First-principles data

Pb3SSeTe (C2/m), (100)-oriented surface, t_film = 19.5 Å by optB86b-vdW => EA 4.15 eV
Sr2SiO4 (P21/m) by HSE => unit-cell edge length a 5.559 Å, length of lattice vector b 5.739 Å, c-axis length 6.923 Å, crystal density 4.246 g/cm³, mean nearest-neighbor separation 1.880 Å, conventional unit cell angle β 108.8 degrees; vs observed: Sr2SiO4 (orthorhombic, Pnma): density 4.5 g/cm³ (298 K)
Sc4Ag2ZnAl (R-3m), neutral Ag-on-Al antisite, 32-atom cell by r²SCAN => displacement d_max of the most displaced host atom 0.052 Å
GeSi4O10 (F222), neutral O vacancy (site 3 of 3), 30-atom cell, from the pure elements by SevenNet-l3i5 (machine-learned potential) => energy of formation 5.54 eV
Nb2TiMoC4 (I-4m2) by GGA-PBEsol => elastic stiffness c33 698.9 GPa, elastic stiffness c44 172.9 GPa, Poisson's ratio from the Hill-averaged bulk and shear moduli 0.229, longitudinal sound velocity v_l (polycrystalline) 8.967 km s⁻¹, isotropic aggregate V_S 5.314 km s⁻¹, θ_D^el 800.1 K
hcp Au (P63/mmc) by r²SCAN => mean atomic volume 17.6 Å³ per atom; vs observed: volume 17.77 Å³/atom (diffraction)
Sr2Pd6CuAg3 intermetallic (P-6m2) by BEEF-vdW => density of states N(E) averaged over approximately E_F ± 0.4 eV 0.408 states/eV per atom, ΔE_mix vs. P6/mmm SrPd3Cu2 and P6/mmm SrPd3Ag2 10.54 meV atom⁻¹
tantalum titanium vanadium carbide Ta3Ti2V2C7 (R-3m) by r2SCAN-L (remark: doubtful: it includes the strain energy of another functional's geometry) => ΔE_f -0.74 eV per atom